Calculated properties

compound, symmetry, case, functional, remark, result, measured
orthorhombic TiHf2N3, Immm, under biaxial strain of -1.6% in the (001) plane, PBE, -, V/N 11 Å³ per atom, -
orthorhombic V2BaLi2O7, Cmcm, -, PBE+U, -, largest local spin magnetic moment μ_spin 0.000 Bohr magnetons, -
Ba2TiRuO6, P4/mmm, -1% biaxial strain in the (001) plane, PBEsol, -, V/N 12 Å³ per atom, -
hexagonal FeHo2Si3, P6_3/mmc, -, PBE, -, formation energy -0.7 eV/atom, -
rhombohedral Al2GaIn2P5, R3m, -, PBEsol, -, computed minimum direct energy gap 1.107 eV, -
ZnSe, P4/nmm, +1.5% biaxial strain in the (001) plane, PET-MAD-S 1.6+D3(BJ) (machine-learned potential), -, E_strain 1.932 meV/atom; ⟨σ_∥⟩ (tension positive) 0.911 GPa, -
orthorhombic Ni3Pt, Pmmm, -, LDA, doubtful: it includes the strain energy of another functional's geometry, formation energy 0.0 eV/atom, -
orthorhombic Pb4SSe3, Pmm2, -, rev-vdW-DF2, doubtful, m_e* 0.14 mₑ, -
orthorhombic PdPt, Imma, -, r2SCAN, -, density 16.57 g/cm^3; mean distance to the closest neighbouring atom 2.772 Å; lattice parameter a 5.543 Å; lattice constant b 7.845 Å; lattice parameter c 5.560 Å, -
rhombohedral GePbCSn, R3m, -, rev-vdW-DF2, -, D(E) averaged from about 0.2 eV below to about 0.2 eV above E_F 0.212 states/eV per atom; average electron speed at the Fermi level 4.958 10⁵ m/s, -
trigonal CoRh, P3m1, under biaxial strain of +2.4% in the (0001) plane, PBEsol, -, net magnetization 0.9 Bohr magnetons per atom, -
tetragonal InAuMn2, P4/mmm, under biaxial strain of +2% in the (110) plane, PBE, -, V/N 18 Å³ per atom, -
Ba2ZrTiO6, Pmm2, "+1.5% uniaxial strain along [001], other dimensions held", PBEsol, -, m_e* 0.71 mₑ, -
tetragonal MgSnCd2O4, P4mm, under 7.5 GPa pressure, r2SCAN, -, computed minimum direct energy gap 1.494 eV, -
HfTiW2Mo2, Imm2, "+2% biaxial strain in the (001) plane, other dimensions held", AM05, -, D(E) averaged from about 0.2 eV below to about 0.2 eV above E_F 0.501 states/eV per atom, -
rhombohedral SnMg2GeO6, R3, -, rigid-ion Morse (force field), -, second-order elastic constant C44 57.73 GPa; Poisson's ratio (Hill) 0.294; longitudinal wave velocity of the polycrystalline aggregate 7.187 km/s; isotropic aggregate V_S 3.884 km/s; Θ_D (elastic) 586.5 K, -
monoclinic Al3InN4, Cm, -, SCAN, doubtful, harmonic mean of the directional hole effective masses 0.897 mₑ, -
trigonal In3ScO6, P-3m1, -, r2SCAN+rVV10, doubtful, harmonic mean of the directional hole effective masses 2.278 mₑ, -
trigonal NiPd, P-3m1, under biaxial strain of -1% in the (0001) plane, r2SCAN, -, net magnetization 0.5 Bohr magnetons per atom, -
wurtzite GeC, P63mc, started as wurtzite, PBEsol+D3(BJ), -, ΔE relative to P3m1 2.38 meV/atom, -
tetragonal iron(II) tantalate, P4_2/mnm, -, PBE, -, V/N 12 Å³ per atom, volume = 11.58 Å³/atom (diffraction)
monoclinic W4STe7, Cm, -, optB88-vdW, -, V/N 26 Å³ per atom, -
bismuth(III) telluride, -, nanosheet, PBEsol, -, computed band gap 1.0 eV, -
monoclinic VTa3Ti4C8, C2/m, -, r2SCAN, -, formation energy -0.9 eV/atom, -